- Cl4PtRb2 (P4/mmm), +3% [110] uniaxial strain: PBE volume 32.8 Å³ per atom
- ilmenite-type MnO3Sn: MACE-MPA-0 (machine-learned potential) volume 12.6 Å³ per atom [measured: volume 12.02 Å³/atom (diffraction)]
- GaSn3 (Fm-3m): r2SCAN volume 25.1 Å³ per atom
- INbSb (P3m1): PBE+D3(BJ) volume 25.3 Å³ per atom
- B4Mn (Pnnm), ferromagnetic (001) planes stacked antiferromagnetically: PBE volume 7.3 Å³ per atom [measured: B4Mn (C2/m): volume 7.33 Å³/atom (diffraction)]
- Cu2NiRu (P4/mmm): PBEsol volume 11.8 Å³ per atom
- MnZn (Pm-3m): PBE volume 13.4 Å³ per atom [measured: volume 14.47 Å³/atom (diffraction)]
- Co2Fe3Ni2 (Cm), biaxial ε∥ = +3%, (010) plane: PBEsol volume 11.3 Å³ per atom
- B4LaNi3O12 (R32): SevenNet-0 (machine-learned potential) volume 10.5 Å³ per atom
- Al2Si2Y (P-3m1), -1.2% [1-100] uniaxial strain: r2SCAN volume 19.9 Å³ per atom [measured: unstrained Al2Si2Y (P-3m1): volume 20.06 Å³/atom (diffraction)]
- Si5C4Ge (R3m), at 7.5 GPa: PBEsol volume 11.4 Å³ per atom
- Al6Co2Rh (P4/mmm), at 4 GPa: PET-OMat-S (machine-learned potential) volume 15.1 Å³ per atom
- Heusler Ga2LiRh: PW91 volume 14.1 Å³ per atom [measured: volume 13.55 Å³/atom (diffraction)]
- Cu3Ag3Sn2 (P4mm), at 10 GPa: r²SCAN+D3(BJ) volume 15.1 Å³ per atom
- InLi3 (Fm-3m): MACE-MPA-0 (machine-learned potential) volume 18.8 Å³ per atom
- Al3P2As (Pmm2): PET-MAD-S 1.6 (machine-learned potential) volume 21.3 Å³ per atom
- CdZnS2 (R3m): PBEsol volume 21.9 Å³ per atom
- beta-cristobalite O2Si (Fd-3m): PW91 volume 17.6 Å³ per atom [measured: volume 15.04 Å³/atom (diffraction)]
- ilmenite-type LiNbO3: AM05 volume 11.2 Å³ per atom [measured: volume 11.26 Å³/atom (diffraction)]
- FHSc (F-43m): LDA volume 10.1 Å³ per atom
- C3N3Nb4Zr2 (P3m1), biaxial ε∥ = -2.4%, (10-10) plane: PBE volume 11.0 Å³ per atom
- laitakarite (Bi4Se3), biaxial ε∥ = +0.8%, (0001) plane: PET-OMAD-S+D3(BJ) (machine-learned potential) volume 28.1 Å³ per atom [measured: unstrained Bi4Se3 (R-3m): volume 30.08 Å³/atom (diffraction)]
- FeNi3 (R-3m), -2.4% [0001] uniaxial strain: PET-OMat-S (machine-learned potential) volume 10.8 Å³ per atom [measured: unstrained FeNi3 (Pm-3m): volume 11.14 Å³/atom (diffraction)]
- MnCu5 (P2/m), +2.25% uniaxial strain along [001]: MACE-MPA-0 (machine-learned potential) volume 12.6 Å³ per atom